Calculated properties

ZrW2NbC4 [C2/m] by PBEsol+DMFT => calculated E_g 0.00 eV
BaSe [P6_3/mmc] by HSE06 hybrid DFT => calculated E_g 2.48 eV [observed: BaSe (Fm-3m): band gap 3.58 eV]
ilmenite-type ZnSnO3 [R-3] by r2SCAN meta-GGA => calculated E_g 2.28 eV [observed: optical gap 3.7 eV (at an unstated temperature, by optical absorption)]
Ba3Mg6Pt3Ag2Au [Fmm2], -3% biaxial strain in the (010) plane by DFT (PBEsol) => calculated E_g 0.00 eV
Sc6Ga2N [Fm-3m] by r2SCAN meta-GGA => calculated E_g 0.00 eV
PbSn4Te5 [I4/m] by r2SCAN meta-GGA => calculated E_g 0.26 eV
C8H14O4 [P1], -0.5% biaxial strain in the (010) plane by r2SCAN0 (remark: doubtful: the cell may not be fully relaxed) => calculated E_g 7.87 eV
LiICl2 [P6_3/mmc], at 1 GPa by N12-SX => calculated E_g 1.98 eV